crystal  space group  system  theory  remark  result  experiment
In₄Al₂P₃Sb₃  P3m1  uniaxially strained by +2.25% along [0001], zero transverse strain  DFT (PBE)  -  strain-induced change in total energy 4.480 meV atom⁻¹; stress along the uniaxial loading direction (positive for tension) 2.142 GPa  -
Zn5SSe2Te2  Imm2  -  DFT (LDA)  -  calculated direct band gap 0.851 eV  -
rutile SnO2  P42/mnm  -  DFT (PBE)  -  electron effective mass m* 0.16 m₀  electron mass 0.3 m_e (density-of-states)
anatase-type ZrO2  I41/amd  -  rigid-ion Morse (force field)  -  atomic volume 14 A^3/atom  ZrO2 (P21/c): volume 11.70 Å³/atom (diffraction)
SrTiO₃  Amm2  at 3 GPa  DFT (PBEsol)  -  distance from Sr to its farthest first-shell neighbor 2.748 Å; volume change -1.710 %  -
WMoS₄  -  two-dimensional structure, ε_yy = +3%, other strain components zero, y in-plane and ⊥ shortest lattice vector  GFN1-xTB (tight binding)  -  strain-induced change in total energy 7.866 meV atom⁻¹; uniaxial stress (tension positive) 2.673 N/m  -
Mg3Al2N4  C2/c  -1.2% uniaxial strain along [100]  DFT (PBE)  -  atomic volume 11 A^3/atom  -
MnZnTe₂  Cm  -  DFT (LDA)  -  magnetic moment 0.0 μB per atom  -
Fe₂IrPd  P4/mmm  +1.6% equibiaxial strain in (001), other strain components zero  revPBE  -  calculated energy gap 0.0 eV  -
CrMnPAs  P3m1  -  DFT (PBEsol)  -  magnetic moment 0.9 μB per atom  -
WMoN₂  P3̄m1  -  DFT (r2SCAN)  doubtful: it includes the strain energy of another functional's geometry  E_f -0.4 eV/atom  -
PtSi  P4/nmm  -  RPBE  -  Fermi-level density of states 0.119 states/eV per atom  -
Li₂VNbO₆  R3̄  -  DFT (PBEsol)  -  c33 291.8 GPa; c44 106.8 GPa; isotropic Poisson ratio (VRH) 0.220; longitudinal sound speed in the polycrystalline material 8.182 km/s; transverse sound velocity v_t of the polycrystalline aggregate 4.904 km/s; Debye temperature derived from elastic moduli 754.7 K  -
CsMn₂P₂  I4/mmm  -  DFT (PBEsol)  -  magnetic moment 0.7 μB per atom  -
InGaN₂  P4̄m2  -  SevenNet-0 (machine-learned potential)  -  E_f -0.2 eV/atom  -
SbBN₂  P3m1  -  rev-vdW-DF2  -  atomic volume 13 A^3/atom  -
YVO₂Se₂  P4̄m2  at 6 GPa  SCAN  -  mean density of states in a window of roughly ±0.2 eV centred on E_F 0.465 states/eV per atom  -
Fe₂CoCu  P2/m  under biaxial strain of +1.2% in the (001) plane  EAM (force field)  -  strain-induced change in total energy 2.822 meV atom⁻¹; mean biaxial stress (tension positive) 3.118 GPa  -
GaAl₄P₅  Imm2  [010] axis strained uniaxially by +0.5%  DFT (LDA)  -  calculated direct band gap 1.459 eV  -
Sn₃SiSe₈  C2/m  constrained to the Ti₃SiSe₈ lattice  DFT (PBE)  -  mean density of states in a window of roughly ±0.4 eV centred on E_F 0.288 states/eV per atom  -
Ca₆SiGeN₂  Fm3̄m  -  AM05  -  mean density of states in a window of roughly ±0.2 eV centred on E_F 0.810 states/eV per atom  -
BaSrZr₂O₆  Imm2  at 4 GPa  DFT (PBEsol)  -  electron effective mass m* 0.64 m₀  -
BaHfTi₂O₇  Imma  -  PET-OMat-S (machine-learned potential)  -  atomic volume 13 A^3/atom  -
AuGaI₄  C2/m  at 3 GPa  PBE+D3(BJ)  -  lattice parameter along the a axis 13.24 Å; b-axis lattice constant 3.974 Å; c-axis length 7.149 Å; theoretical density 7.186 g/cc  -
Na2TaNbO6  R3  +2.25% shear strain between [1-100] and [0001]  DFT (PBEsol)  doubtful: the k-points may have missed a band edge, or a crossing of bands  electron effective mass m* 2.75 m₀  -
Sn₂SSe  R3̄m  -  DFT (PBEsol)  -  atomic volume 25 A^3/atom  -
CsW₂S₆  Fd3̄m  -  LAK  -  mean density of states in a window of roughly ±0.4 eV centred on E_F 0.452 states/eV per atom  -
SnGeSi  Imm2  -  DFT (PBEsol)  -  atomic volume 25 A^3/atom  -
HfVSe₄  Pc  -  DFT (PBEsol)  -  E_f -0.8 eV/atom  -
ZnSiN₂  R3̄m  -  optB88-vdW  -  direction-averaged hole mass m_h (harmonic mean) 0.681 m₀; G_H 117.2 GPa; Young's modulus E in the Hill approximation 297.8 GPa; c11 499.9 GPa; c12 111.5 GPa  -
Sn₅Se₂Te₃  R3̄m  -  DFT (r2SCAN)  -  E_f -0.3 eV/atom  -
Sc4GaN5  R-3m  -  DFT (PBE)  -  direction-averaged hole mass m_h (harmonic mean) 0.662 m₀  -